First-principles data

We ran HSE06 on InGa2AlN2Sb2 (space group Pm) and found that its cell volume per atom is 20.3 A^3/atom.

When Ta$_6$SeS (space group Pm-3) is calculated with PBEsol, the formation energy is -0.02 eV/atom.

When WC-type ZrS (space group P-6m2) (+1% biaxial strain in the (10-10) plane) is calculated with r2SCAN (remark: without LO-TO splitting), the ω$_{max}$(Γ) is 316 cm-1.

We ran HSE06 on Cu$_2$CaGeTe$_4$ (space group I-42m) (biaxially strained by -2.4% in the (100) plane, cell otherwise fixed) and found that its theoretical energy gap is 1.33 eV.

When NiIr3Co4 (space group C222) is calculated with HSE06 (remark: doubtful: the cell isn't fully relaxed), the density of electronic states g(E) within roughly 0.2 eV on either side of the Fermi level is 0.370 states/eV per atom, the electron spin polarization in an energy window around E$_F$ is -28.94 % and the largest atomic spin magnetic moment is 2.300 μ_B.

When CdGe$_2$O$_5$ (space group C2/c) is calculated with SevenNet-0 (machine-learned potential) (remark: without LO-TO splitting), the ω$_{max}$(Γ) is 804 cm-1.

When yttrium titanium niobium germanide (Y$_2$TiNbGe$_2$) (space group P-4m2) is calculated with r2SCAN, the density of electronic states g(E) within roughly 0.2 eV on either side of the Fermi level is 0.571 states/eV per atom and the largest atomic spin magnetic moment is 0.189 μ_B.

When Ta4GaAlC2 (space group P-6m2) is calculated with SOGGA, the cell volume per atom is 14.0 A^3/atom.

When TiPt2Se4Te2 (space group P-3m1) (-1% uniaxial strain along [11-20]) is calculated with v2-sregTM, the density of electronic states g(E) within roughly 0.2 eV on either side of the Fermi level is 0.352 states/eV per atom, the electron spin polarization in an energy window around E$_F$ is 46.10 % and the largest atomic spin magnetic moment is 0.217 μ_B.

We ran r2SCAN on IrPt2 (space group P-3m1) (remark: without LO-TO splitting) and found that its ω$_{max}$(Γ) is 172 cm-1.

We ran PET-OMat-S (machine-learned potential) on NbIn3 (space group I4/mmm) and found that its bulk modulus is 88 GPa.

We ran PET-MAD-S 1.6 (machine-learned potential) on CsRbCdZnF$_6$ (space group F-43m) and found that its bulk modulus is 70 GPa.

We ran r2SCAN on vanadium selenide (VSe) (space group P6$_3$/mmc) (biaxially strained by -0.8% in the (0001) plane) (remark: not the ground state) and found that its lowest optical-branch frequency at the BZ center (negative for an imaginary mode) is 153.2 cm-1.

When BaAuSn intermetallic (space group P6$_3$/mmc) is calculated with LDA, the theoretical energy gap is 0.00 eV.

When In$_4$AlN$_2$P$_3$ (space group R3m) is calculated with r2SCAN, the lowest optical-branch frequency at the BZ center (negative for an imaginary mode) is 38.88 cm-1.

When AgIn$_2$PSe$_2$ (space group I-4m2) (biaxially strained by +1% in the (001) plane) is calculated with LDA, the cell volume per atom is 26.4 A^3/atom.

We ran PET-MAD-S 1.6 (machine-learned potential) on rubidium lithium zirconium fluoride (RbLiZrF$_6$) (space group P312) and found that its formation energy is -3.69 eV/atom.

We ran PBEsol on Sr$_2$STe (space group P4/mmm) and found that its lowest optical-branch frequency at the BZ center (negative for an imaginary mode) is 52.88 cm-1.

We ran PBEsol on MoWSi4 (space group Cmmm) and found that its formation energy is -0.53 eV/atom.

We ran r2SCAN+rVV10+SOC on Au$_3$In intermetallic (space group Pmm2) (constrained to the Au$_3$Ag lattice) and found that its density of electronic states g(E) within roughly 0.2 eV on either side of the Fermi level is 0.304 states/eV per atom and its average band velocity magnitude at E$_F$ is 9.878 10⁵ m/s.

When RhPd intermetallic (space group P4/mmm) (constrained to the RhNi lattice) is calculated with LDA, the theoretical energy gap is 0.00 eV.

We ran rVV10 on 2H-TaS$_2$ (space group P6$_3$/mmc) (biaxially strained by -3% in the (0001) plane) (remark: without LO-TO splitting) and found that its ω$_{max}$(Γ) is 390 cm-1. Experiment gives unstrained TaS2 (2H, P63/mmc) a highest zone-centre phonon of 400 cm⁻¹ (Raman spectroscopy).

When Nb$_2$Ru$_2$CN$_2$ (space group Imm2) is calculated with r2SCAN+SOC, the density of electronic states g(E) within roughly 0.2 eV on either side of the Fermi level is 0.437 states/eV per atom.

We ran r2SCAN on indium aluminum nitride (InAlN$_2$) (space group P3m1) (+1.6% uniaxial deformation along [1-100], cell otherwise fixed) and found that its E$_{strain}$ is 2.764 meV atom⁻¹ and its uniaxial stress (tension positive) is 4.337 GPa.

When hafnium tungsten oxide (HfW$_2$O$_8$) (space group P-3m1) (biaxially strained by +0.8% in the (0001) plane) is calculated with r2SCAN+D3(BJ)-ATM+SOC, the theoretical energy gap is 4.12 eV.

When TiSiO$_4$ (space group Pnc2) is calculated with SevenNet-0+D3(BJ) (machine-learned potential), the shear modulus (VRH average) is 108.0 GPa, the E$_{Hill}$ is 284.4 GPa, the ν$_H$ is 0.317, the longitudinal wave speed c$_L$ in a polycrystal is 9.656 km/s, the v$_t$ (polycrystal) is 4.998 km/s and the θ$_D$^el is 801.9 K.

We ran PBEsol on aluminum boride (AlB$_2$) (space group P6/mmm) and found that its cell volume per atom is 8.5 A^3/atom.

When β-Al$_2$TiO$_5$ (space group Cmcm) (biaxially strained by +1.5% in the (100) plane, cell otherwise fixed) is calculated with HSE06, the theoretical energy gap is 4.76 eV.

When tantalum niobium vanadium nitride (TaNb$_3$VN$_5$) (space group P3m1) is calculated with r2SCAN, the cell volume per atom is 10.4 A^3/atom.

When calcium platinum oxide (Ca$_3$PtO$_4$) (space group I4/mmm) is calculated with MACE-MPA-0 (machine-learned potential), the lowest optical-branch frequency at the BZ center (negative for an imaginary mode) is -178.1 cm-1.

We ran r2SCAN on Ti3Co2Ga (space group P4/mmm) and found that its formation energy is -0.35 eV/atom.

We ran BEEF-vdW on rhombohedral graphite (C) (space group R-3m) ([1-100], [11-20] shear strain component = +2.25%) and found that its lowest optical-branch frequency at the BZ center (negative for an imaginary mode) is 859.5 cm-1.